Cu<sub>11</sub>O<sub>3</sub> (I-4m2, #119) | DFT (r2SCAN) | formation energy -0.21 eV per atom
Li3Ca3Nd3Mg16Zn4 (R3m) | DFT (r2SCAN) | formation energy -0.12 eV per atom
CaNi<sub>4</sub>B (P6/mmm, #191) | DFT-PBEsol | volume 12.0 Å³ per atom; vs experiment: volume 12.68 Å³/atom (diffraction)
PtTi<sub>5</sub>O<sub>12</sub> (P2/c, #13) | r2SCAN+U | volume 10.4 Å³ per atom
Ti3Cu2ZnGa6 (I4/mmm) | r2SCAN+rVV10 | shear modulus 66 GPa | Young's modulus 168 GPa
BSe (P-3m1, #164) | hybrid DFT (HSE06) | volume 18.8 Å³ per atom
Ga<sub>16</sub>Al<sub>15</sub>Si<sub>2</sub>As<sub>31</sub> (P1, #1) | hybrid DFT (HSE06) | calculated band gap 1.83 eV
Ti<sub>2</sub>VO<sub>6</sub> (P4<sub>2</sub>/mnm, #136) | r2SCAN+U | density 4.37 g/cm³ | energy above competing phases 21 meV/atom
ordered CaSe<sub>0.5</sub>S<sub>0.5</sub> (P-6m2, #187) | DFT (r2SCAN) | volume 24.9 Å³ per atom
MgZn<sub>2</sub>O<sub>3</sub> (P6<sub>3</sub>mc, #186) | hybrid DFT (HSE06) | calculated least direct gap 3.12 eV | density 4.72 g/cm³ | energy above competing phases 28 meV/atom; vs experiment: MgZn2O3 (alloy, P63mc): band gap 3.99 eV (film, optical transmission)
Y<sub>2</sub>In<sub>12</sub>Sn<sub>10</sub>PTe<sub>23</sub> (Imm2, #44), (010)-oriented surface | DFT (r2SCAN) | adsorption energy of whole H2O in r2SCAN -0.90 eV
Cs<sub>2</sub>AlAsS (C2/m, #12) | HSE06+D3 | magnetic moment 0.00 μB per atom